First-principles data

At the r²SCAN level, Li2MgHgF6 in R3 shows a volume of 11.1 Å³ per atom.
At the r²SCAN level, Al3PtZr3Ge2 in P-62m shows a resistivity at 300 K of 166.6 μΩ cm.
According to PBEsol, BaAsF in Cmcm (-2% equibiaxial strain in (001)) has a volume of 22.4 Å³ per atom.
At the PBEsol level, Nb2Cr in I4/mcm (remark: without LO-TO splitting) shows a top optical phonon of 241 cm⁻¹.
At the rev-vdW-DF2 level, 1T-TaSe2 (remark: without LO-TO splitting) shows a top optical phonon of 260 cm⁻¹.
According to r2SCAN+D3(BJ), ordered TiNbSe0.5S0.5 in Imma ([010]–[001] shear strain: +2.25%) (remark: without LO-TO splitting) has a top optical phonon of 334 cm⁻¹.
According to r²SCAN, ordered BaS0.25Se0.75 in R-3m has a mean electron mass of 0.43 electron masses.
At the BLYP level, PtSi4C4Sn in P3m1 (+0.5% equibiaxial strain in (11-20)) shows a volume of 13.8 Å³ per atom.
According to LDA, V3S2 in I4/mmm (pressure: 1.5 GPa) has a computed band gap of 0.00 eV.
At the rMGGAC level, TlAgCsFrCl6 in F-43m (remark: doubtful) shows a hole mass (harmonic mean over directions) of 0.700 m_e.
In the lab, AlCuTe2 (I-42d) shows a band gap of 2.06 eV. At the HSE06 level, AlCuTe2 in I-42d shows a computed smallest direct gap of 2.226 eV.
According to PBEsol, InNa2Gd3S6 in C2/m has a net moment of 1.75 μB per atom.
According to r²SCAN, Pb5ZnSe6 in C2/m has a mean electron mass of 0.24 electron masses.
As measured, Li2ZnGeSe4 (Pc) has a band gap of 1.86 eV (monoclinic). At the vdW-DF3-opt2 level, Li2ZnGeSe4 in Pc shows a computed band gap of 1.83 eV.
According to HSE12, L12 Rh3Nb (ε_biax = +3% in the (110) plane, all other strains zero) has a computed band gap of 0.00 eV.
According to PBEsol, SrNa2S2 in P-3m1 has a static permittivity of 9.0.
Measurements on unstrained SrMoO4 (I41/a) find a density of 4.662 g/cm³ (298 K). Measurements on unstrained SrMoO4 (scheelite type, I41/a) find a = 5.38, c = 11.97 Å. At the r²SCAN level, scheelite-type SrMoO4 in I41/a (+1.5% biaxial strain in the (100) plane) shows a lattice constant c of 12.16 Å, a density of 4.612 g/cm³, a mean distance to the nearest neighbour of 1.912 Å, a shortest distance from Mo to its first shell of neighbours of 1.773 Å, a longest distance from Mo to its first shell of neighbours of 1.777 Å and a strain normal to the (100) plane of -1.377 %.
According to PBEsol, Au4Pd2Ba in I4/mmm has an energy of formation of -0.37 eV per atom.
According to HSE06, Sn5CdS6 in C2/m (on the lattice of Pb5CdS6) has a mean distance to the nearest neighbour of 2.721 Å and a mean distance from the Sn site to its 6 nearest neighbours of 2.982 Å.
At the PBEsol level, Y4ZrAl5 in P4/mmm shows an energy of formation of -0.41 eV per atom.
At the PET-OMat-S (machine-learned potential) level, HfCa6O8 in Fm-3m shows a mean lattice thermal conductivity at 300 K of 5.824 W/(m K) and a mean lattice thermal conductivity at 300 K with a single isotope of each element of 5.866 W/(m K).
According to PBEsol, B3Sb2P in Cmc21 has a volume of 15.4 Å³ per atom.
At the BEEF-vdW level, CuRu2NbHf2 in P4mm shows an energy of formation of -0.44 eV per atom.
At the RPA@r2SCAN level, IrNbTaV in F-43m shows an energy of formation of -0.39 eV per atom.
At the AM05 level, HfCdNa2Se2Te2 in Fmm2 (remark: doubtful) shows a mean electron mass of 0.46 electron masses.
According to LDA, PbSi6C2Ge5 in R3m has a density of states within about 0.4 eV of the Fermi level of 0.080 states/eV per atom.
At the r2SCAN+D3(BJ) level, AuK3SeS in R3c shows a volume of 32.3 Å³ per atom.
When unstrained SiS2 (I-42d) is measured, the volume is 21.34 Å³/atom (diffraction). According to PET-OMat-S+D3(BJ) (machine-learned potential), CdI2-type SiS2 (uniaxially strained by +1% along [11-20]) has a volume of 18.0 Å³ per atom.
At the r²SCAN level, HfTiRuPtSb2 in Cc (+0.8% uniaxial strain along [010]) shows an energy relative to the unstrained cell of 0.708 meV/atom and a uniaxial stress, positive in tension of 1.408 GPa.
According to HSE06, hcp Au in P63/mmc (uniaxially strained by +0.5% along [11-20]) (remark: doubtful: the k-mesh, or the interpolation on it, may be too coarse) has a lowest optical phonon at the zone centre (negative if imaginary) of 42.14 cm⁻¹.
At the HSE06 level, Hf2SiO in P63/mmc shows a volume of 14.5 Å³ per atom.
At the r²SCAN level, Ca3Cd2Al in P4/mmm shows a density of states within about 0.2 eV of the Fermi level of 0.499 states/eV per atom, a Drude plasma energy (mean over directions) of 5.523 eV, a Drude plasma energy (in the basal plane) of 5.739 eV, a Drude plasma energy (along c) of 5.064 eV, a resistivity times mean free path, ρλ (mean over directions) of 13.30 10⁻¹⁶ Ω m² and a resistivity times mean free path, ρλ (in the basal plane) of 12.07 10⁻¹⁶ Ω m².